SnGeSi<sub>4</sub> in No. 21
functional: DFT (PBEsol)
density: 3.723 g/cm³
mean distance to the nearest neighbour: 2.417 Å
lattice constant a: 5.648 Å
lattice constant b: 16.95 Å
lattice constant c: 5.659 Å

MoSeTe in No. 164, biaxially strained by -3.6% in the (0001) plane, cell otherwise fixed
functional: PET-OMAD-S+D3(BJ) (machine-learned potential)
energy relative to the unstrained cell: 37.74 meV/atom
mean in-plane stress, positive in tension: -8.844 GPa

BiSb<sub>3</sub>SeTe<sub>5</sub> in No. 8, under biaxial strain of -1.5% in the (100) plane
functional: PBE+D3
volume: 32.2 Å³/atom

HgZn<sub>5</sub>S<sub>6</sub> in No. 156
functional: Stillinger-Weber (force field)
lowest optical phonon at the zone centre (negative if imaginary): 32.62 cm⁻¹

SiC in No. 156
functional: rSCAN
density of states within about 0.2 eV of the Fermi level: 0.300 states/eV per atom

ordered Zr<sub>0.125</sub>Ti<sub>0.875</sub>Si in No. 38
functional: r2SCAN meta-GGA
theoretical band gap: 0.00 eV

Zn<sub>2</sub>BaAs<sub>2</sub> in No. 62, uniaxial strain ∥ [100]: +1.5%
functional: PET-OMAD-S+D3(BJ) (machine-learned potential)
volume: 21.7 Å³/atom
measured: unstrained Zn2BaAs2 (Pnma): volume 23.19 Å³/atom (diffraction)

SiO<sub>2</sub> in No. 141
functional: PBE+D3
volume: 8.8 Å³/atom
measured: SiO2 (P3121): volume 12.58 Å³/atom (diffraction)

Al3InSb2As2 in Pmm2
functional: DFT (PBEsol)
electron effective mass: 0.07 m_e

SnTiBa<sub>2</sub>O<sub>6</sub> in No. 123, biaxially strained by +2.4% in the (001) plane, cell otherwise fixed
functional: r2SCAN meta-GGA
mean distance to the nearest neighbour: 2.208 Å
shortest distance from Ba to its first shell of neighbours: 2.913 Å
longest distance from Ba to its first shell of neighbours: 2.941 Å

SnHf<sub>3</sub>O<sub>8</sub> in No. 38
functional: PET-OMat-S (machine-learned potential)
volume: 11.5 Å³/atom

SnV<sub>2</sub>Ti in No. 140
functional: DFT (PBE)
volume: 16.6 Å³/atom

CuAu-ordered Ga2SbAs in P-4m2, -0.8% biaxial strain in the (110) plane
functional: DFT (PBE)
remark: without LO-TO splitting
highest zone-center phonon: 235 cm-1

Li7VO6 in R3
functional: PET-OMat-S (machine-learned potential)
elastic constant C44: 72.06 GPa
Poisson's ratio (Hill average): 0.248
longitudinal speed of sound in a polycrystal: 8.047 km/s
transverse speed of sound in a polycrystal: 4.657 km/s
elastic Debye temperature: 744.1 K

In<sub>3</sub>PSb<sub>2</sub> in No. 44, uniaxial strain ∥ [100]: -0.75%
functional: revPBE
volume: 33.2 Å³/atom

GaTe, two-dimensional (2D) nanosheet
functional: DFT (PBEsol)
ionization potential: 5.34 eV

AlTlPAs in No. 160
functional: PET-OMAD-S (machine-learned potential)
remark: without LO-TO splitting
highest zone-center phonon: 403 cm-1

VNbS4 in P-6m2, -2.4% biaxial strain in the (0001) plane
functional: DFT-LDA
density of states within about 0.2 eV of the Fermi level: 0.920 states/eV per atom
spin polarisation near the Fermi level: -5.37 %
largest spin moment on one atom: 0.219 μB

Co<sub>3</sub>PtSiGe<sub>3</sub> in No. 6
functional: SCAN
density of states within about 0.2 eV of the Fermi level: 0.355 states/eV per atom

AlNiBi<sub>2</sub>O<sub>6</sub> in No. 123
functional: DFT (PBE)
magnetic moment: 0.02 μB/atom

Al3TaO7 in C2221
functional: MACE-MPA-0 (machine-learned potential)
remark: without LO-TO splitting
highest zone-center phonon: 972 cm-1

MgCdHg2Te4 in Pmm2
functional: DFT (PBE)
remark: doubtful: the gap is so narrow that the bands may be inverted
hole mass (harmonic mean over directions): 0.082 m_e

TiO<sub>2</sub> in No. 152, uniaxial strain ∥ [11-20]: +1%
functional: PET-MAD-S 1.6+D3(BJ) (machine-learned potential)
volume: 19.6 Å³/atom
measured: unstrained TiO2 (P42/mnm): volume 10.41 Å³/atom (diffraction)

Cs<sub>4</sub>Si<sub>3</sub>S<sub>3</sub> in No. 42
functional: r2SCAN meta-GGA
volume: 35.9 Å³/atom

ordered GaTe<sub>0.5</sub>Se<sub>0.5</sub> in No. 160
functional: optB88-vdW
formation energy: -0.47 eV/atom

Pb2ZrTiO6 in P4mm
functional: MACE-MPA-0 (machine-learned potential)
bulk modulus: 58 GPa
measured: PbZr0.5Ti0.5O3 (alloy): bulk modulus 76 GPa (ceramic, sample possibly porous)

LaFe4P12 in Im-3, +0.75% biaxial strain in the (001) plane
functional: DFT-LDA
remark: doubtful
density of states within about 0.4 eV of the Fermi level: 0.286 states/eV per atom

LiBaTeF in No. 129, biaxially strained by -2.4% in the (110) plane, cell otherwise fixed
functional: PET-MAD-S 1.6 (machine-learned potential)
energy relative to the unstrained cell: 8.103 meV/atom
mean in-plane stress, positive in tension: -2.320 GPa

YSc2InN4 in R-3m, +2% biaxial strain in the (10-10) plane, other dimensions held
functional: DFT (PBEsol)
mean distance to the nearest neighbour: 2.300 Å
shortest distance from Y to its first shell of neighbours: 2.395 Å
longest distance from Y to its first shell of neighbours: 2.404 Å

NbP in No. 109, under biaxial strain of -1.6% in the (100) plane
functional: DFT-LDA
energy relative to the unstrained cell: 8.232 meV/atom
mean in-plane stress, positive in tension: -5.450 GPa

Sb<sub>2</sub>CoNiO<sub>6</sub> in No. 99
functional: r2SCAN+rVV10
magnetic moment: 0.14 μB/atom

ReMoNb<sub>2</sub>S<sub>8</sub> in No. 25, uniaxial strain ∥ [100]: -1.6%
functional: PBE+D3(BJ)
volume: 17.5 Å³/atom